DFT results

r2SCAN run on K2ZnO2 (Ibam) finished: mean atomic volume = 16.7 Å3/atom
LDA run on tetragonal Ti₂MoTl (P4/mmm) finished: mass density = 9.85 g/cm³, energy relative to the most stable decomposition products = -51 meV/atom, electronic DOS g(EF) = 0.84 per eV per atom
r2SCAN+DMFT at 600 K, paramagnetic run on tetragonal Ba₃Ti₂O₆ (I4/mmm) finished: DMFT mass enhancement = 1.32, instantaneous on-site magnetic moment m_inst (DMFT) = 1.257 μB, charge gap of the paramagnetic DMFT solution = 0.0 eV
r2SCAN+rVV10 run on NaZnAs (P4/nmm) finished: mean atomic volume = 19.9 Å3/atom
r2SCAN+rVV10 run on cubic LiPd₂Bi (Fm3̄m) finished: mean atomic volume = 16.9 Å3/atom
r2SCAN+rVV10 run on (100)-oriented orthorhombic Al₄SiC₄ surface (Pnma) (remark: may be polar) finished: γ_surf = 2.26 J/m2
r2SCAN run on monoclinic TbCoSn₂ (P2₁/m) finished: ΔEf = -0.40 eV/atom
r2SCAN run on (105)-oriented ThSi2-type YSi₂ surface finished: work function Φ = 3.84 eV; vs lab value: YSi2 (phase not stated): work function = 3.48 eV (thermionic emission)
r2SCAN run on tetragonal CeNi₂Sn₂ (P4/nmm) finished: mean atomic volume = 19.9 Å3/atom; vs lab value: CeNi2Sn2 (I4/mmm): volume = 19.95 Å³/atom (diffraction)
r2SCAN+rVV10 run on tetragonal NaZn₂GaSe₄ (I4̄2m) finished: bulk modulus K = 53 GPa
r2SCAN, Reuss's bound at 300 K run on tetragonal Fe₁₃Co₃ (P4/mmm) finished: bulk modulus in the Reuss approximation at T = 300 K from the r2SCAN meta-GGA = 178.5 GPa
PBEsol against the same mixture relaxed again run on trigonal TiRu₃Be₈ (P3m1), compare: mixture finished: PBEsol energy relative to the mixture of competing phases = 30 meV/atom